Computed values

With PET-OMat-S (machine-learned potential), we obtain for In2GaN3 in Pm a V/N of 14.6 Å³/atom. With DFT-PBE, we obtain for IrCoGeSi in P2_1 a V/N of 13.1 Å³/atom. Calculations on GeSi5 in I-4m2 (at p = 4 GPa) with DFT-PBEsol yield a V/N of 19.6 Å³/atom. With DFT-PBEsol, we obtain for Pt2InP in Pmn21 a V/N of 16.8 Å³/atom. With rev-vdW-DF2, we obtain for GaGe2SbS5 in P3m1 a V/N of 20.7 Å³/atom. Calculations on ordered Cd0.5Hg0.5Te in R3m with DFT-PBE yield a V/N of 37.0 Å³/atom. With DFT-PBE, we obtain for ordered W0.5Mo0.5Ru3 in P-6m2 (biaxially strained by -1.5% in the (11-20) plane) a V/N of 14.0 Å³/atom. Measurements on CdCO3 (R-3c) find a volume of 11.39 Å³/atom (diffraction). Calculations on otavite (CdCO3) in R-3c with DFT-PBEsol yield a V/N of 11.5 Å³/atom. With DFT-PBE, we obtain for WPt in Pmma (biaxially strained by -2% in the (100) plane) a V/N of 15.1 Å³/atom. When CdS (F-43m) is measured, the volume is 24.81 Å³/atom (diffraction). Calculations on hawleyite (CdS) with PBE+D3(BJ) yield a V/N of 25.0 Å³/atom. With DFT-PBEsol, we obtain for Cu6AlPb in Pmm2 a V/N of 13.5 Å³/atom. With DFT (r2SCAN), we obtain for NbTaRuCo5 in Pmm2 a V/N of 12.2 Å³/atom. Experimentally, FePt (P4/mmm) has a volume of 13.80 Å³/atom (diffraction). With rVV10, we obtain for FePt in P-6m2 a V/N of 14.5 Å³/atom. Calculations on ordered TiNiGe0.25Si0.75 in Pm (at p = 16 GPa) with DFT-PBEsol yield a V/N of 12.1 Å³/atom. Calculations on PbHgS2 in P-4m2 with DFT (LDA) yield a V/N of 28.8 Å³/atom. With DFT-PBEsol, we obtain for ordered Si0.75Ge0.25O2 in Pmmm (under uniaxial strain of +1% in the [100] direction) a V/N of 8.3 Å³/atom. Calculations on CoNiSi4 in P4/mmm (biaxially strained by +1% in the (001) plane) with DFT-PBEsol yield a V/N of 12.8 Å³/atom. With PBE+D3(BJ), we obtain for LiSi2N3 in Cmc2_1 a V/N of 9.6 Å³/atom. Measurements on Si (Fd-3m) find a volume of 20.02 Å³/atom (298 K, diffraction). With DFT (LDA), we obtain for hexagonal close-packed Si a V/N of 13.9 Å³/atom. With DFT-PBEsol, we obtain for ordered Mg0.25Cd0.25Zn0.5O in Cm (under uniaxial strain of -3% in the [010] direction) a V/N of 12.8 Å³/atom. Calculations on WTiSi2 in Pmc2_1 with DFT-PBE yield a V/N of 14.5 Å³/atom. Calculations on Sn2TiTaO6 in Pmm2 (biaxially strained by -1% in the (001) plane) with optB88-vdW yield a V/N of 13.2 Å³/atom. Calculations on In2AlAs3 in P3m1 with PET-MAD-S 1.6 (machine-learned potential) yield a V/N of 26.5 Å³/atom. As measured, InN (P63mc) has a volume of 15.39 Å³/atom (diffraction). Calculations on wurtzite InN in P6_3mc with SCAN yield a V/N of 15.6 Å³/atom.